Simulation summary

- orthorhombic Ca$_{4}$BiAsN in Cmcm, #63: r2SCAN+rVV10 average volume per atom 24.9 Å³/atom
- hexagonal Na$_{6}$HgO$_{4}$ in P6$_{3}$mc, #186: DFT-r2SCAN average volume per atom 14.6 Å³/atom
- Pb2UO2(TeO3)3 in P21/c: DFT-r2SCAN average volume per atom 16.3 Å³/atom; vs experimental value: volume = 15.95 Å³/atom (diffraction)
- tetragonal Cs$_{3}$CdH$_{5}$ in I4/mcm, #140: DFT-r2SCAN average volume per atom 24.8 Å³/atom
- triclinic K$_{3}$Ag$_{2}$CoF$_{9}$ in P$\bar{1}$, #2: r2SCAN+U average volume per atom 15.3 Å³/atom
- monoclinic ordered RuSb$_{1.5}$P$_{0.5}$ in Pm, #6: DFT-r2SCAN average volume per atom 19.8 Å³/atom
- triclinic La$_{3}$RuAg in P$\bar{1}$, #2: DFT-r2SCAN average volume per atom 29.3 Å³/atom
- hexagonal Mn$_{4}$GaC$_{2}$P in P$\bar{6}$m2, #187: DFT-r2SCAN average volume per atom 11.0 Å³/atom